DFT results

Task: estimate the HISS result for NiAuAg2 (R3m).
Answer: volume 16.3 Å³ per atom

Q: What does hybrid DFT (HSE06) give for hexagonal Sc4C2SSe (P-6m2)?
A: The volume is 15.8 Å³ per atom.

Task: estimate the hybrid DFT (HSE06) result for cubic Ta2WRu intermetallic (F-43m).
Answer: volume 16.0 Å³ per atom

Task: estimate the PET-OMat-S (machine-learned potential) result for tetragonal AgTi4 intermetallic (I4/mmm).
Answer: volume 17.3 Å³ per atom

Q: What does N12-SX give for monoclinic Hf4TeSe3 (C2)?
A: The volume is 20.2 Å³ per atom.

Task: estimate the hybrid DFT (HSE06) result for tetragonal WO3 (P4/nmm).
Answer: volume 13.9 Å³ per atom
In experiments on it, the volume is 13.83 Å³/atom (diffraction).

Q: What does r²SCAN+D3(BJ) give for SiSSe (C2/m) (at 3 GPa)?
A: The volume is 22.7 Å³ per atom.

Q: What does DFT (r2SCAN) give for NiCuGe (Amm2)?
A: The volume is 13.9 Å³ per atom.